Calculated properties

SevenNet-0 (machine-learned potential) run on Nb4N [Pm-3m] (remark: without LO-TO splitting) finished: highest phonon wavenumber at q = 0 (without LO–TO splitting) = 353 1/cm
DFT-PBEsol run on Al2ScN3 [P3m1, no. 156], +4.5% uniaxial strain along [1-100] (remark: without LO-TO splitting) finished: highest phonon wavenumber at q = 0 (without LO–TO splitting) = 784 1/cm
DFT-PBEsol run on Mg4PbSiO8 [F-43m, no. 216] (remark: without LO-TO splitting) finished: highest phonon wavenumber at q = 0 (without LO–TO splitting) = 742 1/cm
DFT-PBEsol run on ordered Ga0.5Al0.5N [P3m1, no. 156], +1% biaxial strain in the (0001) plane (remark: without LO-TO splitting) finished: highest phonon wavenumber at q = 0 (without LO–TO splitting) = 692 1/cm
PET-OMat-S (machine-learned potential) run on TiCoAg2Al2 [Amm2] (remark: doubtful: it relaxed to a cell whose proportions differ from the given one's by over 8%; without LO-TO splitting) finished: highest phonon wavenumber at q = 0 (without LO–TO splitting) = 309 1/cm
SevenNet-0 (machine-learned potential) run on LaSrAlTiO6 [F-43m, no. 216] (remark: without LO-TO splitting) finished: highest phonon wavenumber at q = 0 (without LO–TO splitting) = 790 1/cm
PET-OMat-S (machine-learned potential) run on ZrWMo2N4 [P-3m1, no. 164] (remark: without LO-TO splitting) finished: highest phonon wavenumber at q = 0 (without LO–TO splitting) = 792 1/cm
DFT-r2SCAN run on KCdCO3F [P-6m2, no. 187] (remark: without LO-TO splitting) finished: highest phonon wavenumber at q = 0 (without LO–TO splitting) = 1470 1/cm; vs lab value: highest zone-centre phonon = 1432 cm⁻¹ (powder, FTIR absorption in KBr)
r²SCAN+D3(BJ)-ATM run on TaMoS4 [P-6m2], +1% biaxial strain in the (0001) plane (remark: without LO-TO splitting) finished: highest phonon wavenumber at q = 0 (without LO–TO splitting) = 448 1/cm
PET-MAD-S 1.6 (machine-learned potential) run on InGaS3 [Cm] (remark: doubtful: it relaxed to a cell whose proportions differ from the given one's by over 8%; without LO-TO splitting) finished: highest phonon wavenumber at q = 0 (without LO–TO splitting) = 386 1/cm
WC run on NiBrI, 2D sheet, on the lattice of NiClI (remark: without LO-TO splitting) finished: highest phonon wavenumber at q = 0 (without LO–TO splitting) = 203 1/cm
GFN1-xTB (tight binding) run on Ge3Si2C [P3m1, no. 156] (remark: without LO-TO splitting) finished: highest phonon wavenumber at q = 0 (without LO–TO splitting) = 522 1/cm